Simulation summary

## InAl3P2As2 (R3m), Se substitutional on P (site 3 of 4), 6.25% Se substitution
HSE results
calculated width of the largest electronic gap close to EF: 1.596 eV
calculated HOMO-LUMO energy gap ΔEHL: 0.000 eV

## Cs2ZrO3 (Cmcm), neutral missing O atom (6-fold site), 36 atoms per supercell
HSE results
calculated width of the largest electronic gap close to EF: 3.734 eV
calculated HOMO-LUMO energy gap ΔEHL: 1.737 eV

## CdSnZnO3 (P21/m), neutral Cd-on-Sn antisite defect, 24 atoms per supercell
mBEEF results
calculated width of the largest electronic gap close to EF: 0.965 eV
calculated HOMO-LUMO energy gap ΔEHL: 0.965 eV

## SiO2 (Cmc21), neutral interstitial Ar atom, 24 atoms per supercell
DD-r2SCANH results
calculated width of the largest electronic gap close to EF: 10.80 eV
calculated HOMO-LUMO energy gap ΔEHL: 10.80 eV
observed: undoped SiO2 (phase not stated): band gap = 9.0 eV (indirect)

## Ca5Ge3O11 (P-1), S substituting for O (site 4 of 11), 1 in 22
HSE results
calculated width of the largest electronic gap close to EF: 5.034 eV
calculated HOMO-LUMO energy gap ΔEHL: 5.034 eV

## Cs2In2As2O (C2/m), Se substitutional on As, 1 of 8 replaced
N12 results
calculated width of the largest electronic gap close to EF: 0.755 eV
calculated HOMO-LUMO energy gap ΔEHL: 0.000 eV

## BeCdSi2As4 (I-4), Au substitutional on Cd, 1 of 4 replaced
r2SCAN+D3(BJ)+SOC results
calculated width of the largest electronic gap close to EF: 1.051 eV
calculated HOMO-LUMO energy gap ΔEHL: 0.000 eV

## BaPdI4O12 (P1), Sn substitutional on I (site 3 of 4), 12.5% Sn substitution
HSE results
remark: doubtful: the cell isn't fully relaxed
calculated width of the largest electronic gap close to EF: 1.872 eV
calculated HOMO-LUMO energy gap ΔEHL: 1.872 eV
net magnetic moment of the simulation cell (spin only): 1 μB
highest spin magnetic moment among all atomic sites: 0.417 μB
observed: undoped BaPdI4O12 (P1): band gap = 1.97 eV (UV-vis diffuse reflectance)

## Co3Se4O10Cl2 (C2/m), neutral interstitial H atom, 38 atoms per supercell
r2SCAN+rVV10 results
calculated width of the largest electronic gap close to EF: 1.179 eV
calculated HOMO-LUMO energy gap ΔEHL: 1.179 eV

## InAl3As3Sb (R3m), neutral In interstitial, 32-atom cell
HSE results
calculated width of the largest electronic gap close to EF: 0.467 eV
calculated HOMO-LUMO energy gap ΔEHL: 0.000 eV

## β-B3Si, Fe substitutional on Si (site 1 of 2), 1 of 8 replaced
HSE results
remark: doubtful
calculated width of the largest electronic gap close to EF: 0.583 eV
calculated HOMO-LUMO energy gap ΔEHL: 0.583 eV
observed: undoped B3Si (Imma): band gap = 2.0 eV (diffuse reflectance)

## Ag2GeS3 (Cm), Be substitutional on Ge, 1 of 6 replaced
DD-r2SCANH results
calculated width of the largest electronic gap close to EF: 1.124 eV
highest spin magnetic moment among all atomic sites: 0.229 μB
observed: undoped Ag2GeS3 (Cmc21): band gap = 2.04 eV (powder, UV-vis diffuse reflectance)

## Mg6MnO8 (Fm-3m), neutral O vacancy (6-fold site), 30-atom cell
GGA-PBEsol results
calculated width of the largest electronic gap close to EF: 0.997 eV
calculated HOMO-LUMO energy gap ΔEHL: 0.000 eV

## BiInO3 (R3c)
DSH results
calculated width of the largest electronic gap close to EF: 4.931 eV
calculated HOMO-LUMO energy gap ΔEHL: 4.931 eV

## BaBr2 (P31m), Cs substituting for Ba (site 1 of 2), 1 in 9
HSE results
calculated width of the largest electronic gap close to EF: 4.846 eV
calculated HOMO-LUMO energy gap ΔEHL: 0.000 eV

## SnC2O4 (C2/c)
DSH results
calculated width of the largest electronic gap close to EF: 5.280 eV
calculated HOMO-LUMO energy gap ΔEHL: 5.280 eV

## NaBTiO4 (I-4), Zn substituting for B, 1 in 5
r²SCAN results
calculated width of the largest electronic gap close to EF: 4.571 eV
calculated HOMO-LUMO energy gap ΔEHL: 0.000 eV

## SrSi2-type BaSi2
HSE12 results
calculated width of the largest electronic gap close to EF: 0.517 eV
calculated HOMO-LUMO energy gap ΔEHL: 0.517 eV
observed: BaSi2 (phase not stated): band gap = 1.3 eV (approximate value)

## Ba3CrO5 (I4/mcm), neutral missing Ba atom (8-fold site), 36 atoms per supercell
r²SCAN results
calculated width of the largest electronic gap close to EF: 1.162 eV
calculated HOMO-LUMO energy gap ΔEHL: 0.000 eV

## Rh2O3(II)-type Al2O3, H substitutional on O (site 1 of 2), 1 of 24 replaced
HSE results
calculated width of the largest electronic gap close to EF: 5.190 eV
calculated HOMO-LUMO energy gap ΔEHL: 1.661 eV
net magnetic moment of the simulation cell (spin only): 1 μB
highest spin magnetic moment among all atomic sites: 0.067 μB
observed: undoped Al2O3 (α, R-3c): band gap = 8.7 eV (single crystal)

## Ga3PAs2 (Pm)
HSE results
calculated width of the largest electronic gap close to EF: 1.799 eV
calculated HOMO-LUMO energy gap ΔEHL: 1.799 eV

## BaGa4O7 (Pmn21), Pb substitutional on Ga (site 2 of 2), 1 of 16 replaced
GW (G0W0@r2SCAN) results
remark: doubtful
calculated width of the largest electronic gap close to EF: 2.205 eV

## Cu3NbS3Se (R3m), Co substitutional on Cu, 1 of 12 replaced
HSE results
calculated width of the largest electronic gap close to EF: 2.323 eV
calculated HOMO-LUMO energy gap ΔEHL: 2.323 eV
net magnetic moment of the simulation cell (spin only): 2 μB
highest spin magnetic moment among all atomic sites: 1.960 μB

## Sc3AlN4 (P2/m), neutral missing N atom (site 6 of 6), 32 atoms per supercell
LDA results
remark: doubtful
calculated width of the largest electronic gap close to EF: 0.246 eV

## MgSn2O5 (Cmc21), Cl substitutional on O (site 5 of 5), 5% Cl substitution
HSE results
calculated width of the largest electronic gap close to EF: 3.155 eV
calculated HOMO-LUMO energy gap ΔEHL: 0.000 eV

## In2Al4AsSb5 (P1), Zn substitutional on In (next to 1 As and 3 Sb), 1 of 4 replaced
GGA-PBEsol results
calculated width of the largest electronic gap close to EF: 0.309 eV
calculated HOMO-LUMO energy gap ΔEHL: 0.000 eV

## HgGeF6 (R-3)
r2SCANh results
calculated width of the largest electronic gap close to EF: 4.553 eV
calculated HOMO-LUMO energy gap ΔEHL: 4.553 eV

## Hf3S2SeTe3 (P31m), neutral missing Te atom, 27 atoms per supercell
HSE06+D3(BJ) results
calculated width of the largest electronic gap close to EF: 0.729 eV
calculated HOMO-LUMO energy gap ΔEHL: 0.000 eV

## MgZnSe2 (Cm), neutral O interstitial, 24-atom cell
r²SCAN results
calculated width of the largest electronic gap close to EF: 2.296 eV
calculated HOMO-LUMO energy gap ΔEHL: 2.296 eV

## Cd6SSe3Te2 (Pm)
M08-SO results
calculated width of the largest electronic gap close to EF: 2.418 eV
calculated HOMO-LUMO energy gap ΔEHL: 2.418 eV

## GdTaO4 (P2/c)
GGA-PBEsol results
calculated width of the largest electronic gap close to EF: 3.463 eV
calculated HOMO-LUMO energy gap ΔEHL: 3.463 eV

## Pb4SnS4Se (C2), Sb substitutional on Sn, 1 of 5 replaced
optB86b-vdW results
remark: doubtful: the cells may differ in a second way, such as a distortion that only some of them made, so their differences needn't come from the stated change
calculated width of the largest electronic gap close to EF: 0.343 eV